DFT results

r²SCAN run on Hg4 S3 [#5] finished: magnetic moment = 0.00 μB/atom
PBE run on NiRuF6 [R-3] finished: magnetic moment = 0.00 μB/atom
r2SCAN+rVV10 run on CuS2 [C2/m] finished: magnetic moment = 0.00 μB/atom
PBEsol run on As3 Cu6 K1 [#8] finished: magnetic moment = 0.00 μB/atom
PBE run on Sm2Tl [P63/mmc] (remark: 4f moments left out) finished: magnetic moment = 0.24 μB/atom
r²SCAN run on BaSrP4N8 [Imm2] finished: magnetic moment = 0.00 μB/atom
r2SCAN+U run on Ba2V3HP6O22 [P-1] (remark: the magnetic order is undecided) finished: magnetic moment = 0.18 μB/atom
r²SCAN run on Na2ReN3 [Cmc21] finished: magnetic moment = 0.00 μB/atom
r2SCAN+rVV10 run on As1 Au1 Si1 [#160] finished: magnetic moment = 0.00 μB/atom
r²SCAN run on F7 Mg1 Rh1 [#74] finished: magnetic moment = 0.00 μB/atom
r2SCAN+rVV10 run on Cs5Cr2Nb3S10 [P-6m2] (remark: the magnetic order is undecided) finished: magnetic moment = 0.30 μB/atom
r2SCAN+rVV10 run on Br3 Cr1 Cs1 [#12] finished: magnetic moment = 0.00 μB/atom
PBE run on scheelite-type ZrGeO4 finished: magnetic moment = 0.00 μB/atom
r2SCAN+D4 run on hexagonal Lu(OH)3 finished: magnetic moment = 0.00 μB/atom
r2SCAN+U run on In2Cr3O12 [R32] finished: magnetic moment = 0.00 μB/atom
r²SCAN run on Li1 O2 Tl1 [#141] finished: magnetic moment = 0.00 μB/atom
r2SCAN+rVV10 run on Nb4 O15 Rb5 V1 [#28] finished: magnetic moment = 0.00 μB/atom
r2SCAN+rVV10 run on Cl6 Cs2 Se1 [#84] finished: magnetic moment = 0.00 μB/atom
r²SCAN run on ScNi4Zn [F-43m] finished: magnetic moment = 0.00 μB/atom
r2SCAN+rVV10 run on Hf1 Na1 Se4 V1 [#8] finished: magnetic moment = 0.00 μB/atom
r2SCANh run on Au1 Cs1 S2 [#15] finished: magnetic moment = 0.00 μB/atom
r²SCAN run on F7 Fe2 K3 [#139] finished: magnetic moment = 0.00 μB/atom
r2SCAN+rVV10 run on (H3O)4K3Na(SO4)4 [Pc] finished: magnetic moment = 0.00 μB/atom
r2SCAN+U run on spinel Ni2CoO4 [#227] finished: magnetic moment = 0.14 μB/atom
r2SCAN+rVV10 run on Rh2CoSb [I4/mmm] finished: magnetic moment = 0.55 μB/atom [experiment: saturation moment per atom 0.65 μB (tetragonal D0_22 Heusler, single crystal, 2 K, magnetometry)]
PBE0 run on BeAl2O4 [P63mc] finished: magnetic moment = 0.00 μB/atom
r²SCAN run on Rb1 Sb1 [#19] finished: magnetic moment = 0.00 μB/atom
HSE06 run on Cs3 Se4 Ta1 [#62] finished: magnetic moment = 0.00 μB/atom
PBE run on Ir3 Pa1 Pd2 Th2 [#63] finished: magnetic moment = 0.00 μB/atom
r²SCAN run on Ca1 O6 Re2 Sr1 [#31] finished: magnetic moment = 0.00 μB/atom
r2SCAN+U run on Cr3 O10 V3 [#2] finished: magnetic moment = 0.81 μB/atom
r²SCAN run on B1 Be1 Co1 [#153] finished: magnetic moment = 0.00 μB/atom